Simulation summary

compound & space group & system & theory & remark & result & experiment \\
\hline
NaRhSe$_2$ & R$\bar{3}$m, rhombohedral & - & rev-vdW-DF2 & - & reciprocal of the direction-averaged inverse hole effective mass 1.586 m0 & - \\
In$_2$Al$_3$N$_5$ & R$\bar{3}$m, rhombohedral & external pressure of 2.5 GPa & PET-OMat-S (machine-learned potential) & - & atomic volume 10 A^3/atom & - \\
CaMgPt$_2$Al & I$\bar{4}$m2, tetragonal & - & optPBE-vdW & - & atomic volume 20 A^3/atom & - \\
CaZnSi & I4$_1$md, tetragonal & - & SevenNet-l3i5 (machine-learned potential) & - & lowest zone-center optical phonon frequency (negative if imaginary) 88.23 cm⁻¹ & - \\
Ba$_2$PtSi & R3m, rhombohedral & - & AM05 & - & theoretical band gap E$_g$ 0.0 eV & - \\
NbSb$_4$ & C2/c, monoclinic & - & PET-OMat-S (machine-learned potential) & - & bulk modulus K 53 GPa & - \\
Ga$_8$TeSe$_7$ & P3m1, trigonal & uniaxial strain ∥ [11$\bar{2}$0]: -1.5% & HSE06+D3(BJ) & - & theoretical band gap E$_g$ 1.4 eV & - \\
BaSrLa$_4$Cd$_2$O$_{10}$ & I422, tetragonal & - & SevenNet-l3i5+D3(BJ) (machine-learned potential) & without LO-TO splitting & maximum zone-center phonon frequency (no LO-TO splitting) 619 cm⁻¹ & - \\
As4Se4I3Br & Cm & - & HSE06+D3(BJ) & - & atomic volume 28 A^3/atom & - \\
Mg$_2$ScTaO$_6$ & R3, rhombohedral & under biaxial strain of +0.75% in the (0001) plane & PBEsol & - & theoretical minimum direct band gap 4.535 eV & - \\
MoPd$_2$ & Immm, orthorhombic & - & PBEsol & - & average DOS within approximately ±0.2 eV of the Fermi level 0.685 states/eV per atom; average v$_F$ 4.625 10⁵ m/s; Drude ħω_p (rms average over x, y and z) 5.608 eV; orientationally averaged ρλ figure of merit 8.378 10⁻¹⁶ Ω m² & - \\
La$_5$AgS$_8$ & F$\bar{4}$3m, cubic & - & PBEsol & - & atomic volume 29 A^3/atom & - \\
β-Co$_2$P$_2$O$_7$ & - & - & r²SCANh & - & magnetization M 0.5 μB per atom & - \\
LiO & Pnma & - & HSE06+BSE & - & E$_B$ of the lowest-lying direct exciton 3.410 eV & - \\
LaYTa$_2$O$_8$ & P2, monoclinic & - & SevenNet-0+D3(BJ) (machine-learned potential) & - & bulk modulus K 132 GPa & - \\
delta-YH$_2$ & Fm$\bar{3}$m, cubic & - & PBEsol & - & electrical resistivity at 300 K 13 uOhm cm & - \\
MgHfAu$_4$Zn$_2$ & P4/mmm, tetragonal & - & GAM & - & average DOS within approximately ±0.2 eV of the Fermi level 0.398 states/eV per atom & - \\
Cs$_4$Si$_2$As$_3$P & Cm, monoclinic & - & PBEsol & - & atomic volume 34 A^3/atom & - \\
GeBi$_4$Te$_7$ & P$\bar{3}$m1, trigonal & uniaxial strain ∥ [11$\bar{2}$0]: -1.6% & DD-r²SCANH & - & theoretical band gap E$_g$ 0.9 eV & unstrained GeBi4Te7 (layered, alternating Bi2Te3 quintuple and GeBi2Te4 septuple layers, PbBi4Te7 type, P-3m1): band gap = 0.17 eV (single crystal, 23 K, ARPES) \\
Ge$_3$S$_5$Te & P31m, trigonal & - & rSCAN & doubtful: it includes the strain energy of another functional's geometry & ΔE$_f$ -0.2 eV per atom & - \\
TiV$_2$TaC$_4$ & Pmm2, orthorhombic & - & PET-OMAD-S (machine-learned potential) & - & ΔE$_f$ -0.7 eV per atom & - \\
ZrPtNi$_4$ & F$\bar{4}$3m, cubic & - & EAM (force field) & - & lowest zone-center optical phonon frequency (negative if imaginary) 98.75 cm⁻¹ & - \\
HfAgNiCu & Pmmm, orthorhombic & using the HfRhNiCu cell parameters & PBEsol & - & magnetization M 0.0 μB per atom & - \\
Zr3Te2Se & R32 & - & HISS & without LO-TO splitting & maximum zone-center phonon frequency (no LO-TO splitting) 245 cm⁻¹ & - \\
AgPbTeF & P4/nmm & at 6 GPa & HSE06 & - & theoretical minimum direct band gap 2.298 eV & - \\
VSnPtSe$_6$ & Cm, monoclinic & - & rVV10 & - & average DOS within approximately ±0.2 eV of the Fermi level 0.486 states/eV per atom; spin polarization P close to the Fermi level 65.60 %; Voigt–Reuss–Hill shear modulus 19.28 GPa; VRH Young's modulus 50.39 GPa; maximum local spin moment 1.346 μB; isotropic Poisson ratio (VRH) 0.307 & - \\
Ru$_5$NiAl$_6$ & P4/mmm, tetragonal & - & r2SCAN & - & phonon-limited basal-plane resistivity at 300 K 8.742 uOhm cm; phonon-induced electrical resistivity in the c direction at 300 K 18.28 uOhm cm; electron-phonon coupling constant λ 0.323; electron mean free path at 300 K 8.818 nm & - \\
Na$_3$TaSeS$_3$ & Cm, monoclinic & - & SevenNet-0 (machine-learned potential) & - & Voigt–Reuss–Hill shear modulus 3.37 GPa; VRH Young's modulus 9.60 GPa; maximum zone-centre phonon frequency ω$_{max}$ of the modelled cell 431.2 cm⁻¹; energy relative to the composition-weighted average of Na$_3$TaS$_4$ and Na$_3$TaSe$_4$ in their I$\bar{4}$2m forms -3.680 meV/atom; isotropic Poisson ratio (VRH) 0.423; isotropic aggregate V$_P$ 2.921 km/s & - \\
InSn & P4/mmm & -2% uniaxial strain along [100] & optPBE-vdW & doubtful: the k-mesh, or the interpolation on it, may be too coarse & lowest zone-center optical phonon frequency (negative if imaginary) 24.93 cm⁻¹ & - \\
TiPtNiZn & I$\bar{4}$m2, tetragonal & uniaxial [100] strain of -2.25%, laterally clamped & SevenNet-0 (machine-learned potential) & without LO-TO splitting & maximum zone-center phonon frequency (no LO-TO splitting) 193 cm⁻¹ & - \\
LaAlSeS & Pm, monoclinic & under biaxial strain of -1.6% in the (001) plane & HISS & - & theoretical band gap E$_g$ 0.8 eV & - \\
NbPd$_2$ & Immm, orthorhombic & external pressure of 6 GPa & r2SCAN & - & a-axis lattice constant 2.795 Å; length of lattice vector b 3.905 Å; unit-cell parameter c 8.335 Å; density 11.16 g/cm^3; mean nearest-neighbour distance 2.774 Å; shortest center-to-vertex distance in the Pd coordination polyhedron 2.774 Å & - \\